| Formula | Space group | observed | Theory | Result |
|---|---|---|---|---|
| hexagonal Ta₃W₂VC₆ | #174 | - | PBEsol | density 12.85 g/cm³; mean distance to the nearest neighbour 2.101 Å; lattice constant a 5.164 Å; lattice constant c 5.782 Å; mean distance from V to its 6 nearest neighbours 2.081 Å; mean distance from W to its 6 nearest neighbours 2.133 Å |
| Pb4Te3S | Pm-3m | - | PBEsol | density 8.152 g/cm³; mean distance to the nearest neighbour 3.164 Å; lattice constant a 6.328 Å; mean distance from S to its 6 nearest neighbours 3.164 Å; mean distance from Te to its 6 nearest neighbours 3.164 Å |
| orthorhombic Zn₂MgCdO₄ | #38 | - | PBEsol | density 5.110 g/cm³; mean distance to the nearest neighbour 1.989 Å; lattice constant a 3.319 Å; lattice constant b 7.854 Å; lattice constant c 8.264 Å; mean distance from Zn to its 4 nearest neighbours 1.984 Å |
| trigonal Ti₄S₄TeSe₃ | #156 | - | PBE+D3(BJ) | density 4.725 g/cm³; mean distance to the nearest neighbour 2.462 Å; lattice constant a 6.863 Å; lattice constant c 5.895 Å; mean distance from Se to its 3 nearest neighbours 2.562 Å; mean distance from Te to its 3 nearest neighbours 2.765 Å |
| trigonal Sn₃Sr₂BaO₉ | #164 | - | PBE | density 6.405 g/cm³; mean distance to the nearest neighbour 2.221 Å; lattice constant a 5.837 Å; lattice constant c 7.142 Å; mean distance from Ba to its 12 nearest neighbours 2.938 Å; mean distance from Sr to its 12 nearest neighbours 2.907 Å |
| rhombohedral Ni₃FeAgLiO₈ | #160 | - | PBEsol | density 5.689 g/cm³; mean distance to the nearest neighbour 1.915 Å; lattice constant a 5.843 Å; lattice constant c 14.06 Å; mean distance from Li to its 4 nearest neighbours 2.010 Å; mean distance from Ag to its 4 nearest neighbours 2.081 Å |
| orthorhombic ZnCu₃O₄ | #47 | - | PBEsol | density 7.167 g/cm³; mean distance to the nearest neighbour 2.077 Å; lattice constant a 2.990 Å; lattice constant b 4.153 Å; lattice constant c 5.970 Å; mean distance from Cu to its 6 nearest neighbours 2.102 Å |
| AlCo3 | Pm-3m | - | PBEsol | density 7.715 g/cm³; mean distance to the nearest neighbour 2.494 Å; lattice constant a 3.527 Å; mean distance from Al to its 12 nearest neighbours 2.494 Å; mean distance from Co to its 12 nearest neighbours 2.494 Å |
| cubic SnRbCsI₆ | #216 | - | PBEsol | density 4.791 g/cm³; mean distance to the nearest neighbour 3.136 Å; lattice constant a 11.51 Å; mean distance from Cs to its 12 nearest neighbours 4.068 Å; mean distance from Rb to its 12 nearest neighbours 4.068 Å |
| monoclinic NbTaAl₂O₈ | #3 | - | PBEsol | density 6.317 g/cm³; mean distance to the nearest neighbour 1.894 Å; lattice constant a 4.527 Å; lattice constant b 5.439 Å; lattice constant c 4.868 Å; β of the conventional cell 91.62 ° |
| monoclinic Ga₃AlIn₄P₆As₂ | #6 | - | PBE | density 4.402 g/cm³; mean distance to the nearest neighbour 2.464 Å; lattice constant a 7.078 Å; lattice constant b 4.089 Å; lattice constant c 13.65 Å; β of the conventional cell 99.98 ° |
| rhombohedral GaAlLu₆O₁₂ | #148 | - | PBEsol | density 8.919 g/cm³; mean distance to the nearest neighbour 2.031 Å; lattice constant a 9.091 Å; lattice constant c 10.44 Å; mean distance from Al to its 6 nearest neighbours 1.934 Å; mean distance from Ga to its 6 nearest neighbours 2.025 Å |
| GeC7 | P-43m | - | PBEsol | density 4.597 g/cm³; mean distance to the nearest neighbour 1.644 Å; lattice constant a 3.840 Å; mean distance from Ge to its 4 nearest neighbours 1.807 Å; mean distance from C to its 4 nearest neighbours 1.647 Å |
| monoclinic Cr₆Ti₂CN₃ | #5 | - | PBEsol | density 6.314 g/cm³; mean distance to the nearest neighbour 1.906 Å; lattice constant a 5.564 Å; lattice constant b 7.844 Å; lattice constant c 5.569 Å; β of the conventional cell 92.07 ° |
| monoclinic AlScGaIn₃N₆ | #8 | - | PBEsol | density 5.768 g/cm³; mean distance to the nearest neighbour 2.001 Å; lattice constant a 17.76 Å; lattice constant b 3.385 Å; lattice constant c 5.461 Å; β of the conventional cell 90.21 ° |
| tetragonal CdCaRb₂Cl₆ | #123 | - | LDA | density 3.251 g/cm³; mean distance to the nearest neighbour 2.772 Å; mean distance from Ca to its 6 nearest neighbours 2.602 Å; mean distance from Cd to its 6 nearest neighbours 2.553 Å |
| La9Pd4Pt2 | P1 | - | r2SCAN | density 8.146 g/cm³; mean distance to the nearest neighbour 3.000 Å; lattice constant a 7.818 Å; lattice constant b 7.843 Å; lattice constant c 7.870 Å; mean distance from Pt to its 9 nearest neighbours 3.138 Å |
| monoclinic Si₆GeC₂Sn₃ | #8 | - | r2SCAN | density 4.588 g/cm³; mean distance to the nearest neighbour 2.169 Å; lattice constant a 15.94 Å; lattice constant b 3.257 Å; lattice constant c 9.082 Å; β of the conventional cell 107.5 ° |
| orthorhombic Nb₄CaSrLi₄O₁₄ | #38 | - | PBEsol | density 4.510 g/cm³; mean distance to the nearest neighbour 1.979 Å; lattice constant a 5.544 Å; lattice constant b 17.99 Å; lattice constant c 5.546 Å; mean distance from Sr to its 12 nearest neighbours 2.743 Å |
| monoclinic SnSi₅ | #6 | - | PBEsol | density 3.241 g/cm³; mean distance to the nearest neighbour 2.388 Å; lattice constant a 6.883 Å; lattice constant b 3.966 Å; lattice constant c 9.728 Å; β of the conventional cell 90.21 ° |
| orthorhombic AuAgLi₄F₁₀ | #38 | - | PBE | density 3.618 g/cm³; mean distance to the nearest neighbour 1.889 Å; lattice constant a 9.744 Å; lattice constant b 4.722 Å; lattice constant c 10.43 Å; mean distance from Ag to its 4 nearest neighbours 1.966 Å |
| LiSbO3 | R-3 | c = 14.57 Å (powder) | r2SCAN | density 5.217 g/cm³; mean distance to the nearest neighbour 1.993 Å; lattice constant a 5.206 Å; lattice constant c 14.38 Å; mean distance from Sb to its 6 nearest neighbours 1.997 Å |
| monoclinic GaAl₃O₆ | #6 | - | PBEsol | density 4.386 g/cm³; mean distance to the nearest neighbour 1.875 Å; lattice constant a 5.286 Å; lattice constant b 3.043 Å; lattice constant c 6.068 Å; β of the conventional cell 106.9 ° |
| orthorhombic Ni₄CoGd | #65 | - | PBEsol | density 9.484 g/cm³; mean distance to the nearest neighbour 2.451 Å; lattice constant a 4.885 Å; lattice constant b 8.278 Å; lattice constant c 3.905 Å; mean distance from Ni to its 6 nearest neighbours 2.405 Å |
| W2CrMoO12 | Pmm2 | - | PBEsol | density 5.391 g/cm³; mean distance to the nearest neighbour 1.780 Å; lattice constant a 3.712 Å; lattice constant b 7.362 Å; lattice constant c 7.975 Å; mean distance from Mo to its 5 nearest neighbours 1.842 Å |
| AlIn2Ga5As8 | Cm | - | r2SCAN | density 5.183 g/cm³; mean distance to the nearest neighbour 2.471 Å; lattice constant a 13.55 Å; lattice constant b 4.083 Å; lattice constant c 14.17 Å; β of the conventional cell 99.98 ° |
| rhombohedral Sn₄SeS₇ | #160 | - | PBEsol | density 4.571 g/cm³; mean distance to the nearest neighbour 2.583 Å; lattice constant a 7.396 Å; lattice constant c 17.90 Å; mean distance from S to its 3 nearest neighbours 2.577 Å; mean distance from Se to its 3 nearest neighbours 2.688 Å |
| cubic RuZrSrBaO₆ | #216 | - | PBEsol | density 6.424 g/cm³; mean distance to the nearest neighbour 2.163 Å; lattice constant a 8.096 Å; mean distance from Sr to its 12 nearest neighbours 2.863 Å; mean distance from Ba to its 12 nearest neighbours 2.863 Å |
| cubic IrCu₃ | #221 | - | PBEsol | density 13.11 g/cm³; mean distance to the nearest neighbour 2.578 Å; lattice constant a 3.646 Å; mean distance from Ir to its 12 nearest neighbours 2.578 Å; mean distance from Cu to its 12 nearest neighbours 2.578 Å |
| HfZrRu2 | Fm-3m | - | PBE | density 11.36 g/cm³; mean distance to the nearest neighbour 2.819 Å; lattice constant a 6.511 Å; mean distance from Zr to its 8 nearest neighbours 2.819 Å; mean distance from Hf to its 8 nearest neighbours 2.819 Å |
| Cd4MgZn3Te8 | I-4m2 | - | PBEsol | density 5.588 g/cm³; mean distance to the nearest neighbour 2.685 Å; lattice constant a 8.919 Å; lattice constant c 12.63 Å; mean distance from Zn to its 4 nearest neighbours 2.651 Å; mean distance from Mg to its 4 nearest neighbours 2.756 Å |
| monoclinic Ni₂PdPtGe₄ | #6 | - | PBEsol | density 10.12 g/cm³; mean distance to the nearest neighbour 2.393 Å; lattice constant a 5.516 Å; lattice constant b 3.534 Å; lattice constant c 5.974 Å; β of the conventional cell 90.08 ° |